First-principles data

With MS2, we obtain for a sheet of Fe2STe (+4.8% uniaxial strain in its plane, at right angles to a shortest lattice vector) a density of states within about 0.2 eV of the Fermi energy of 0.652 states/eV per atom.

With optB88-vdW, we obtain for the V-W compound VW₃ (space group Cmmm) a density of states within about 0.2 eV of the Fermi energy of 0.501 states/eV per atom and a ⟨vF⟩ of 6.102 10⁵ m/s.

Calculations on barium monogermanide (BaGe) (space group Cmcm) with rSCAN yield a density of states within about 0.2 eV of the Fermi energy of 0.259 states/eV per atom and a ⟨vF⟩ of 3.441 10⁵ m/s.

With DFT-PBE, we obtain for the Nb-Mo-Co-Ag compound Nb₃Mo₃CoAg (space group R3) a density of states within about 0.2 eV of the Fermi energy of 1.144 states/eV per atom, a DOS spin polarization near EF of 10.47 % and a maximum spin magnetic moment on a single atom of 0.966 μB.

Calculations on Pb3Si (space group R3m) with DFT-PBE yield a density of states within about 0.2 eV of the Fermi energy of 0.297 states/eV per atom and a ⟨vF⟩ of 5.559 10⁵ m/s.

With DFT-r2SCAN, we obtain for Si₄CGe₃ (space group Amm2) (+1.6% [010] uniaxial strain) (remark: doubtful) a density of states within about 0.2 eV of the Fermi energy of 0.102 states/eV per atom.

Calculations on PbAu₄GeP₄ (space group Amm2) ((010) in-plane biaxial strain of +0.75%) with DFT-PBE yield a density of states within about 0.2 eV of the Fermi energy of 0.340 states/eV per atom, an energy relative to the unstrained structure of 1.690 meV/atom and an average in-plane normal stress (+ tensile, − compressive) of 1.699 GPa.

Calculations on the manganese zinc oxide MnZnO₂ (space group P3m1) (+1.6% [11̄00] uniaxial strain) with PBE+U (remark: not the ground state) yield a density of states within about 0.2 eV of the Fermi energy of 0.044 states/eV per atom, a DOS spin polarization near EF of 69.19 % and a maximum spin magnetic moment on a single atom of 4.480 μB.

With LAK, we obtain for the aluminum tin nitride AlSn₂N (space group P6₃/mmc) (with the lattice vectors of InSn₂N) (remark: doubtful: the k-mesh, or the interpolation on it, may be too coarse) a density of states within about 0.2 eV of the Fermi energy of 0.343 states/eV per atom.

Calculations on TiReS₂Se₂ (space group P3m1) (under 1.5 GPa) with PBE+D3(BJ) yield a density of states within about 0.2 eV of the Fermi energy of 0.762 states/eV per atom.

Calculations on the zirconium niobium oxide Zr₂NbO₆ (space group P3̄m1) with WC yield a density of states within about 0.2 eV of the Fermi energy of 0.660 states/eV per atom.

With SCAN, we obtain for the manganese iron silicide Mn₃FeSi₄ (space group R3) a density of states within about 0.2 eV of the Fermi energy of 0.341 states/eV per atom, a DOS spin polarization near EF of -62.49 % and a maximum spin magnetic moment on a single atom of 2.079 μB.

With DFT-PBE, we obtain for the tantalum tungsten carbide Ta₃WC₄ (space group Pm3̄m) a density of states within about 0.2 eV of the Fermi energy of 0.345 states/eV per atom, an arithmetic mean of the Voigt and Reuss shear moduli of 227.1 GPa, an isotropic Young's modulus in the Voigt–Reuss–Hill (VRH) scheme of 556.7 GPa, a C11 of 773.2 GPa, a C12 of 120.6 GPa and a C44 of 177.6 GPa.

With PW91, we obtain for the platinum palladium nickel silicide Pt₂PdNiSi₄ (space group Pm) (+1.5% equibiaxial strain in (001), other strain components zero) a density of states within about 0.2 eV of the Fermi energy of 0.263 states/eV per atom.

With vdW-DF2, we obtain for CaCu5-type Co₅La ((0001) in-plane biaxial strain of +1%) a density of states within about 0.2 eV of the Fermi energy of 1.668 states/eV per atom, a DOS spin polarization near EF of -81.59 % and a maximum spin magnetic moment on a single atom of 1.461 μB. In the lab, unstrained Co5La (P6/mmm) shows an ordered moment of 1.76 μB (for Co, 293 K, time-of-flight neutron powder diffraction).

Calculations on the potassium praseodymium hydride KPrH₂ (space group P3̄m1) (under 1.5 GPa) with DFT-PBEsol yield a density of states within about 0.2 eV of the Fermi energy of 1.897 states/eV per atom, a ⟨vF⟩ of 0.972 10⁵ m/s, a DOS spin polarization near EF of 74.03 % and a maximum spin magnetic moment on a single atom of 2.048 μB.